First-principles data

Task: estimate the r2SCAN meta-GGA result for Zn4HgO5 (I4/m).
Answer: lowest optical phonon at the zone centre (negative if imaginary) -65.86 cm⁻¹

Q: What does r2SCAN meta-GGA give for Au$_{2}$GaY$_{3}$ (P4/mmm) (uniaxially strained by +1.5% along [100])?
A: The density of states within about 0.2 eV of the Fermi level is 0.521 states/eV per atom, the energy relative to the unstrained cell is 1.349 meV/atom and the uniaxial stress, positive in tension is 1.023 GPa.

Task: estimate the MACE-MPA-0 (machine-learned potential) result for Co$_{2}$NbZr$_{2}$ (Immm) (biaxial ε$_{∥}$ = +1.2%, (001) plane).
Answer: energy relative to the unstrained cell 3.774 meV/atom and mean in-plane stress, positive in tension 2.882 GPa

Task: estimate the PET-OMat-S (machine-learned potential) result for cadmium carbodiimide (R$\bar{3}$m) (biaxial ε$_{∥}$ = +1.5%, (11$\bar{2}$0) plane).
Answer: volume 13.9 Å³ per atom
In the lab, unstrained CdCN2 (R-3m) shows a volume of 13.10 Å³/atom (diffraction).

Task: estimate the DFT-LDA result for delta′-niobium(III) nitride.
Answer: density of states within about 0.2 eV of the Fermi level 0.201 states/eV per atom and mean Fermi velocity 4.885 10⁵ m/s

Task: estimate the r2SCAN meta-GGA result for SnSi4Ge2C (Cm) (-3% biaxial strain in the (001) plane).
Answer: theoretical band gap 0.00 eV

Task: estimate the HSEsol result for AgBaCuGeSn (Imm2).
Answer: density of states within about 0.2 eV of the Fermi level 0.306 states/eV per atom

Q: What does r2SCAN meta-GGA give for Hg$_{3}$Te$_{7}$Zn$_{4}$ (I$\bar{4}$m2)?
A: The lowest optical phonon at the zone centre (negative if imaginary) is 20.21 cm⁻¹, the mean lattice thermal conductivity at 300 K is 1.732 W/(m K), the lattice thermal conductivity across the c axis at 300 K is 2.071 W/(m K) and the mean lattice thermal conductivity at 300 K with a single isotope of each element is 1.749 W/(m K).

Q: What does MACE-MPA-0 (machine-learned potential) give for As$_{3}$La$_{6}$P (Cm)?
A: The formation energy is -1.19 eV per atom.

Q: What does MACE-MPA-0 (machine-learned potential) give for BaAgSnSb (Cmcm)?
A: The formation energy is -0.54 eV per atom.

Task: estimate the HSE06+D3(BJ) result for HfS$_{4}$Zr (P$\bar{3}$m1) (biaxial ε$_{∥}$ = +1.5%, (0001) plane).
Answer: theoretical band gap 1.76 eV

Q: What does vdW-DF-cx give for Mo$_{2}$S$_{8}$TaW (P3m1) (lattice parameters set to TaWV$_{2}$S$_{8}$ values)?
A: The density of states within about 0.4 eV of the Fermi level is 0.183 states/eV per atom.

Task: estimate the rSCAN result for NbGa (Cmcm) (-1.5% biaxial strain in the (010) plane, other dimensions held).
Answer: mean Fermi velocity 4.749 10⁵ m/s

Q: What does PBEsol+D3 give for Ga$_{4}$Ge$_{2}$SeTe (I$\bar{4}$) (remark: doubtful: the gap is so narrow that the bands may be inverted)?
A: The mean electron effective mass is 0.02 electron masses.

Q: What does DFT (PBEsol) give for zinc fluorozirconate (R$\bar{3}$) (uniaxial strain ∥ [0001]: +1.6%, transverse dimensions constant)?
A: The static dielectric constant is 7.2.

Q: What does HISS give for BiBr$_{3}$Sr$_{3}$ (Pm$\bar{3}$m)?
A: The theoretical band gap is 2.47 eV.

Task: estimate the PET-MAD-S 1.6+D3(BJ) (machine-learned potential) result for RbNaCdTe2 (I-4m2).
Answer: shear modulus (Hill average) 9.79 GPa, Young's modulus (Hill average) 25.25 GPa, elastic constant C11 43.45 GPa, elastic constant C12 9.47 GPa, elastic constant C13 10.15 GPa and elastic constant C33 34.23 GPa

Task: estimate the DFT-LDA result for B2 CoGa (Pm-3m) (+2% uniaxial strain along [001]) (remark: doubtful: the average over energy may be far from the value at the Fermi level itself, and can even change the other way).
Answer: density of states within about 0.2 eV of the Fermi level 0.580 states/eV per atom and mean Fermi velocity 2.996 10⁵ m/s

Q: What does DFT (PBEsol) give for Zr5TaAu2 (P-4m2)?
A: The bulk modulus is 144 GPa.

Q: What does HSE06 hybrid DFT give for In₂AlGaTeSe₃ (Cm, No. 8)?
A: The formation energy is -0.60 eV per atom.

Task: estimate the SevenNet-l3i5 (machine-learned potential) result for CrRh2 (P63/mmc) (remark: without LO-TO splitting).
Answer: highest zone-center phonon frequency 360 cm⁻¹

Q: What does DFT (PBEsol) give for AlNaSe$_{2}$ (C2)?
A: The formation energy is -0.97 eV per atom.

Q: What does HSE06 hybrid DFT give for LiNaRb$_{2}$Te$_{2}$ (P$\bar{4}$m2) (lattice parameters set to Cs$_{2}$NaLiTe$_{2}$ values)?
A: The theoretical smallest direct gap is 2.799 eV.

Q: What does r2SCAN+rVV10 give for Br$_{2}$ClCs$_{2}$IPb (I4mm) (remark: doubtful: it includes the strain energy of another functional's geometry)?
A: The energy of mixing from Cs2PbBr3I and Cs2PbCl3I in the I4mm structure is 17.56 meV/atom.